First-principles data

Formula, Symmetry, System, experimental value, Theory, Result
(111)-oriented Nb7Ga24Sb surface, P4/mmm, -, -, DFT-r2SCAN, surface energy per unit area 0.80 J/m^2
(111)-oriented monoclinic HfO2 surface, P21/c, -, -, r2SCAN+rVV10, surface energy per unit area 1.71 J/m^2
BiIn2Te3, Immm, chlorine interstitial (Cl_i), -, DFT-r2SCAN, Cl–host binding energy for a single guest atom 0.03 eV; partial atomic volume of a single added Cl atom 49.9 Å3; total magnetic moment of the cell with one extra Cl atom relative to the pristine cell 0.00 μB
(110)-oriented Ta3Si surface, P42/n, -, -, RPBE, ΔE_H (RPBE) -0.81 eV
β-Ta3Ge, -, -, -, r2SCAN+rVV10, total magnetic moment per atom 0.00 Bohr magnetons per atom
hexagonal Gd2O2S, P-3m1, -, "optical gap 4.6 eV (roughly, at an unstated temperature)", mBJ, calculated Tran–Blaha modified Becke–Johnson (TB-mBJ) electronic band gap 3.01 eV
BaGdCuO2(BO3), P4bm, -, -, DFT-r2SCAN, formation energy from the elements -2.73 eV per atom
SrCa2CdO4, Cmmm, -, -, DFT-r2SCAN, bulk modulus 116 GPa
NaVO2F2, P21, -, -, r2SCAN+rVV10, formation energy from the elements -2.85 eV per atom
Hf2TiSi2, P4/mbm, -, -, DFT-r2SCAN, rigidity modulus 108 GPa; E 261 GPa
(021)-oriented N2S3O surface, Cc, -, -, r2SCAN+rVV10, surface energy per unit area 0.19 J/m^2
InGa2AlO6, Pna21, -, -, DFT-r2SCAN, calculated density 5.78 g/cc; energy relative to competing phases 34 meV/atom; cohesive energy of the solid 5.15 eV per atom